formula; symmetry; case; observed; method; remark; result
TiPt3Li2; Cmmm, No. 65; -; -; HSE; without LO-TO splitting; highest-frequency Γ mode without LO–TO splitting 466 cm⁻¹
Ag2CuIn; P3m1, No. 156; under 4 GPa pressure; -; PET-MAD-S 1.6 (machine-learned potential); -; atomic volume 16.7 Å³ per atom
Ba3SnO4; Pmm2, No. 25; -; -; GGA-PBEsol; doubtful; "average high-frequency dielectric constant 5.885; long-wavelength index of refraction (isotropic average) 2.426"
CuAl2-type AgIn2; -; -; -; revTPSS; doubtful: it includes the strain energy of another functional's geometry; heat of formation -0.05 eV per atom
Ca6HfS8; Fm-3m, No. 225; uniaxial [111] strain of -1.5%; -; HSE; -; electron effective mass m* 0.54 m0
LaPtSbO6; P312; -; -; vdW-DF-C09; -; computed minimum direct band gap 2.372 eV
Ca4BiSe2Cl; I4/mmm; -; -; B1WC; -; computed minimum direct band gap 1.947 eV
HfNbPtS6; P3m1, No. 156; uniaxial [11-20] strain of +2%; -; HSE06+D3(BJ); -; computed bandgap energy 0.00 eV
MgCdZn2O4; Pm, No. 6; +2% biaxial strain parallel to (010); -; HSE06@PBE; -; computed bandgap energy 2.31 eV
Fe2S3N; Cc, No. 9; -; -; HSE12s; -; largest local magnetic moment (spin contribution) 1.149 μ_B
UPSe; P4/nmm; -; ordered moment = 1.35 μB (for U, 4 K, neutron powder diffraction); WC; -; "electronic density of states near the Fermi level (within about 0.2 eV) 1.899 states/eV per atom; near-EF spin polarization 79.47 %; largest local magnetic moment (spin contribution) 1.835 μ_B"
MgAg2GeSe4; Ama2; -; -; r²SCAN; -; "ρ 5.010 g/cc; average nearest-neighbour interatomic distance 2.479 Å; unit cell dimension a 8.902 Å; cell length b 8.372 Å; cell parameter along the c axis 11.18 Å"
KIn6; Pm-3m, No. 221; -; -; GGA-PBEsol; -; frequency of the lowest Γ-point optical mode (negative values denote imaginary frequencies) -39.04 cm⁻¹
Au2Al3; P-3m1, No. 164; -; -; r2SCAN+D3(BJ)+SOC; -; electronic density of states near the Fermi level (within about 0.2 eV) 0.259 states/eV per atom
Cd3Be3S2Se4; P3m1, No. 156; -; -; HSE; -; atomic volume 21.6 Å³ per atom
Cu4HF3; Pm-3m; -; -; GW (G₀W₀@r2SCAN); -; computed minimum direct band gap 0.629 eV